ThSF2 in Pmmn was studied in r²SCAN, where its formation energy equals -3.7 eV per atom.
Within EAM (force field), Ag6Cu in R-3 is found to have a lowest optical phonon at the zone centre (negative if imaginary) of 91.63 cm⁻¹.
Sc2Ge2O7 in C2/m (on the lattice of Sc2Si2O7) was studied in GGA-PBEsol (remark: doubtful), where its hole mass (harmonic mean over directions) equals 1.672 m_e.
Hf2SnSiO8 in P2/m was studied in r²SCAN, where its electron effective mass equals 0.48 electron masses.
In3Al2P3As2 in R3m was studied in GGA-PBEsol, where its volume equals 24 Å³ per atom.
SrGa2PtO6 in R-3 was studied in HSE06, where its calculated band gap equals 4.4 eV.
Within HSE06, Ni2In-type BaF2 (under 12 GPa pressure) is found to have an electron effective mass of 0.53 electron masses.
Within HSE06, lithium niobate-type ZnGeO3 (under 4.5 GPa pressure) is found to have an electron effective mass of 0.27 electron masses.
Within rVV10, C4H12Cl2PtS2 in P21/c (under 1 GPa pressure) is found to have a calculated band gap of 2.3 eV.
Ga2Se2S in R3m was studied in vdW-DF-cx (remark: doubtful: the cells may differ in a second way, such as a distortion that only some of them made, so their differences needn't come from the stated change), where its calculated band gap equals 0.9 eV.
Zr2Ti2W3N7 in R3m was studied in PET-OMat-S (machine-learned potential), where its formation energy equals -1.0 eV per atom.
Ge7S5Se2 in R-3m (at 4 GPa) was studied in r²SCAN, where its volume equals 19 Å³ per atom.
Within GGA-PBEsol, TaTiSi in P4/nmm (remark: without LO-TO splitting) is found to have a highest zone-center phonon of 389 cm⁻¹.
Within N12, ZnSb2O6 in P-31m is found to have a volume of 12 Å³ per atom. As measured, ZnSb2O6 (P42/mnm) has a volume of 11.19 Å³/atom (diffraction).
Within GGA-PBEsol, B19 VPt (+2.4% axial strain in the [100] direction) is found to have a mean Fermi velocity of 3.092 10⁵ m/s, an energy relative to the unstrained cell of 9.404 meV/atom and a uniaxial stress, positive in tension of 8.868 GPa.
Cs2NaInClF5 in I4mm was studied in PET-OMat-S+D3(BJ) (machine-learned potential), where its lowest optical phonon at the zone centre (negative if imaginary) equals 27.68 cm⁻¹.
Within GGA-PBEsol, SrPdIn in P-62m is found to have a lattice constant a of 7.534 Å, a lattice constant c of 4.399 Å, a density of 7.115 g/cm³ and a mean distance to the nearest neighbour of 2.958 Å.
Within HSE06, BaAgPO4 in I-4 is found to have a volume of 19 Å³ per atom.
Within GGA-PBEsol, Co5Pt2Pd in R3m (spin-paired calculation) is found to have a calculated band gap of 0.0 eV.
Within r²SCAN-L, GaAl2B2Sb5 in R3m is found to have a calculated band gap of 0.0 eV.
Within PBEsol+U, La2CoAlO6 in R-3 is found to have a hole mass (harmonic mean over directions) of 2.813 m_e.
Within HSE06, RuAsSe in P21/c is found to have a mean distance from the Ru site to its 6 nearest neighbours of 2.451 Å.
Within GGA-PBEsol, Ga2Mg5Bi in I4/mmm (+0.8% biaxial strain in the (001) plane) is found to have a volume of 22 Å³ per atom.
Hf2Nb2WC5 in R3m was studied in HSE12s, where its calculated band gap equals 0.0 eV.